First-principles data

With r2SCAN+rVV10, we obtain for RuBrCl7 (space group C2) a V/N of 26 Å^3/atom.
Calculations on CsCdSb (space group P4/nmm) with r2SCAN+rVV10 yield a V/N of 36 Å^3/atom.
Calculations on CaHfN2 (space group No. 166) with r2SCAN yield a V/N of 13 Å^3/atom.
Calculations on BaRh6Sb4 (space group No. 107) with r2SCAN yield a V/N of 20 Å^3/atom.
With HSEsol, we obtain for RbTaS3 (space group P63/mmc) a V/N of 25 Å^3/atom.
Calculations on Re2Co21B6 (space group No. 225) with r2SCAN yield a V/N of 10 Å^3/atom. Experiment gives it a volume of 10.02 Å³/atom (diffraction).
With PBE, we obtain for CoBeB (space group Pnma) a V/N of 8 Å^3/atom.
Calculations on TeO2 (space group No. 138) with r2SCAN+rVV10 yield a V/N of 17 Å^3/atom. Experimentally, TeO2 (P41212) has a volume of 14.70 Å³/atom (diffraction).
With PBE, we obtain for AgRuO3 (space group R-3c) a V/N of 13 Å^3/atom.
Calculations on TiVH4 (space group No. 123) with r2SCAN yield a V/N of 7 Å^3/atom.
With r2SCAN, we obtain for Cs2CrCl4 (space group No. 64) a V/N of 32 Å^3/atom.
Calculations on La3NbSb5 (space group No. 193) with r2SCAN yield a V/N of 28 Å^3/atom.
With r2SCAN+U, we obtain for CaMn2F6 (space group No. 139) a V/N of 12 Å^3/atom.
Calculations on AgSbO3 (space group Im-3) with r2SCAN yield a V/N of 12 Å^3/atom. In the lab, AgSbO3 (Fd-3m) shows a volume of 13.44 Å³/atom (298 K, diffraction).
Calculations on NiZnAs (space group No. 216) with r2SCAN yield a V/N of 15 Å^3/atom.
With r2SCAN, we obtain for LaMnON (space group No. 59) a V/N of 16 Å^3/atom.